formula & symmetry & theory & result & measured \\
\hline
AgEuSeF & P4/nmm & GGA-PBEsol & a 4.062 Å; c lattice constant 9.108 Å; density ρ 7.907 g/cm^3; nearest-neighbor distance averaged over all atoms 2.619 Å; minimum interatomic distance 2.482 Å & a = 4.154, c = 9.218 Å (293 K, diffraction) \\
V$_3$Te & Pm$\bar{3}$n & WC & Poisson's ratio (Voigt–Reuss–Hill average) 0.272; longitudinal acoustic velocity (polycrystalline average) 6.362 km s⁻¹; transverse sound velocity v$_t$ of the polycrystalline aggregate 3.561 km s⁻¹; Debye characteristic temperature from elastic data 483.0 K & - \\